First-principles data

1. HfZr2S6, 2D sheet, +3% uniaxial strain in its plane, at right angles to a shortest lattice vector: GGA-PBE electron affinity 5.30 eV
2. trigonal ordered WS1.5Se0.5 (P3m1, trigonal), -1% biaxial strain in the (0001) plane: LDA (VWN) calculated band gap 0.77 eV
3. monoclinic NbAsI (Cm, monoclinic), -3% uniaxial strain along [100]: GGA-PBE longest distance from Nb to its first shell of neighbours 3.158 Å, mean transverse strain 2.615 %
4. orthorhombic Ca2SrTi3O9 (Amm2, orthorhombic), -3% uniaxial strain along [100]: GGA-PBEsol electron effective mass 0.68 electron masses
5. sinoite (disilicon dinitride oxide), +1% biaxial strain in the (001) plane: GW (G0W0@PBE) calculated band gap 6.82 eV
6. cubic TaTi3C4 (Pm-3m, cubic): rVV10 volume 10.6 Å³ per atom
7. A-type lanthanum oxide, +2% biaxial strain in the (0001) plane: revPBE calculated band gap 3.74 eV; vs expt.: unstrained La2O3 (P-3m1): band gap 6.0 eV
8. altaite (lead telluride), at 1.5 GPa: r²SCAN volume 33.6 Å³ per atom; vs expt.: PbTe (Fm-3m) at ambient pressure: volume 33.90 Å³/atom (diffraction)
9. ZrS2, sheet: HSEsol electron affinity 5.07 eV
10. NbO2 (I41/amd), +1.5% biaxial strain in the (001) plane: GGA-PBEsol strain normal to the (001) plane -0.472 %
11. wurtzite aluminum arsenide (P6_3mc, hexagonal): GGA-PBE volume 23.5 Å³ per atom; vs expt.: AlAs (F-43m): volume 22.67 Å³/atom (diffraction)
12. Mn2AlP3 (P-6m2), at 9 GPa: MACE-MPA-0 (machine-learned potential) (remark: doubtful: it relaxed to a cell whose proportions differ from the given one's by over 8%) volume 12.6 Å³ per atom
13. RbKMn2F10 (Pmc21): PBE+U magnetic moment 0.43 μB per atom
14. MgZrTa2O8 (Cm): GGA-PBE formation energy -2.88 eV per atom
15. tetragonal GdRuNiSi2 (I-4m2, tetragonal): SevenNet-l3i5 (machine-learned potential) volume 16.1 Å³ per atom
16. hexagonal MoRu2Co (P-6m2, hexagonal): LDA density of states within about 0.2 eV of the Fermi level 1.168 states/eV per atom, spin polarisation near the Fermi level 2.50 %, largest spin moment on one atom 1.029 μB
17. tetragonal Fe2Co2PtNi3 (P4mm, tetragonal): GGA-PBE lattice constant a 3.629 Å, lattice constant c 7.173 Å, density 10.56 g/cm³, mean distance to the nearest neighbour 2.506 Å, shortest distance from Fe to its first shell of neighbours 2.480 Å, longest distance from Fe to its first shell of neighbours 2.640 Å
18. CsCdClI2 (Pmmm): GGA-PBE calculated smallest direct gap 1.742 eV
19. orthorhombic ordered InP0.5Sb0.5 (C222, orthorhombic): PET-OMat-S (machine-learned potential) formation energy 0.10 eV per atom
20. orthorhombic Co3Ni2Si10 (Immm, orthorhombic), -1% biaxial strain in the (001) plane: GGA-PBEsol density of states within about 0.4 eV of the Fermi level 0.206 states/eV per atom, energy relative to the unstrained cell 2.960 meV/atom, mean in-plane stress, positive in tension -3.693 GPa
21. hexagonal CO2 (carbon dioxide) (P6_222, hexagonal): GGA-PBE electron effective mass 1.25 electron masses
22. SiO2 (C2), +2% biaxial strain in the (001) plane: Tersoff (force field) energy relative to the unstrained cell 4.506 meV/atom, mean in-plane stress, positive in tension 1.955 GPa
23. trigonal ordered Ga0.5Al0.5N (P3m1, trigonal), +1.5% biaxial strain in the (0001) plane: PBE+D3(BJ) (remark: doubtful: it includes the strain energy of another functional's geometry) energy relative to the unstrained cell 4.764 meV/atom
24. monoclinic La3YO6 (Cm, monoclinic): LDA formation energy -3.82 eV per atom